DFT results

When La2AgP2O [No. 12] is calculated with DFT-HSE06, the calculated electronic band gap is 0.61 eV.
We ran DFT-r2SCAN on Nb2VAu(110) [No. 123] (d_slab = 9.1 Å) and found that its calculated electronic band gap is 0.00 eV.
We ran DFT (LDA) on Ti4Ru2NiPtBi4 [No. 82] and found that its calculated electronic band gap is 0.52 eV.
When Rb3Li2I5(010) [No. 71] (d_slab = 9.1 Å) is calculated with DFT-HSE06, the calculated electronic band gap is 4.12 eV.
When Rb2NaLaF6(100) [No. 87] (d_slab = 6.3 Å) is calculated with DFT-r2SCAN, the calculated electronic band gap is 6.38 eV.
We ran DFT-HSE06 on RuRh2Co [P4/mmm] and found that its calculated electronic band gap is 0.00 eV.
We ran DFT-HSE06 on Ir3Ge(101) [No. 140] (d_slab = 4.4 Å) and found that its calculated electronic band gap is 0.00 eV.
When BaSb2Al2O7 [R32] is calculated with PBE0, the calculated electronic band gap is 5.17 eV.
When the (100) surface of Hf7Zr3 [Immm] (9.6 Å film) is calculated with DFT-HSE06, the calculated electronic band gap is 0.00 eV.
When La2FeCoGe4 [Pm] is calculated with DFT-PBEsol, the calculated electronic band gap is 0.00 eV.
We ran DFT-r2SCAN on Rb2ReBr6 [No. 225] (remark: not the ground state) and found that its calculated electronic band gap is 1.69 eV.
When Zr2GaC [R3m] is calculated with HISS, the calculated electronic band gap is 0.00 eV.
When InGaAsSb(010) [No. 8] (d_slab = 10.8 Å) is calculated with sX-LDA, the calculated electronic band gap is 0.98 eV.
We ran HISS on Zr2AgIn(110) [No. 123] (d_slab = 8.8 Å) and found that its calculated electronic band gap is 0.00 eV.
We ran DFT-HSE06 on InGaAl2P4(100) [No. 121] (d_slab = 13.9 Å) and found that its calculated electronic band gap is 1.94 eV.
We ran HISS on Ta4Rh5 [No. 139] and found that its calculated electronic band gap is 0.00 eV.
When HfPt2Se3Te3 [No. 8] is calculated with HSE06+D3(BJ), the calculated electronic band gap is 0.31 eV.
We ran HSE06+D3(BJ) on ZrSnS2Te2 [No. 6] and found that its calculated electronic band gap is 0.00 eV.
When ZrWCoSi2(100) [No. 119] (d_slab = 5.6 Å) is calculated with PBEsol+DMFT, the calculated electronic band gap is 0.00 eV.
When La2CoRhO6(11-20) [No. 148] (d_slab = 8.4 Å) is calculated with DFT-HSE06 (remark: doubtful), the calculated electronic band gap is 1.51 eV.
When V3W [No. 71] is calculated with TM, the calculated electronic band gap is 0.00 eV.
When Ni2AlGe3 [No. 20] is calculated with HSEsol+SOC, the calculated electronic band gap is 0.00 eV.
When KMoPO5Cl [P4/nmm] is calculated with DFT-HSE06, the calculated electronic band gap is 2.55 eV.
We ran r²SCAN+D3(BJ)-ATM on the (100) surface of BaScAu [P4/nmm] (12.0 Å film) and found that its calculated electronic band gap is 0.00 eV.
When Fe2Co2SiGe [Pmn21] is calculated with vdW-DF-cx, the calculated electronic band gap is 0.00 eV.
We ran DFT-r2SCAN on MgY2S3(10-10) [No. 164] (d_slab = 9.8 Å) and found that its calculated electronic band gap is 0.00 eV.
When Co3Ni [No. 221] is calculated with LDA+SOC, the calculated electronic band gap is 0.00 eV.
When B-type Lu2O3(100) (d_slab = 4.5 Å) is calculated with r²SCAN+D3(BJ)-ATM, the calculated electronic band gap is 3.23 eV. As measured, bulk Lu2O3 (Ia-3) has a band gap of 5.5 eV (optical edge).
When MgZn2Al2 [No. 139] is calculated with DFT-HSE06, the calculated electronic band gap is 0.00 eV.
We ran HISS on Y5Sc4Rh4 [I4/m] and found that its calculated electronic band gap is 0.00 eV.
When NaBeP(11-20) [No. 187] (d_slab = 20.1 Å) is calculated with DFT-HSE06, the calculated electronic band gap is 1.16 eV.
We ran DFT (LDA) on NpRu2Si2(100) [No. 139] (d_slab = 6.2 Å) and found that its calculated electronic band gap is 0.00 eV.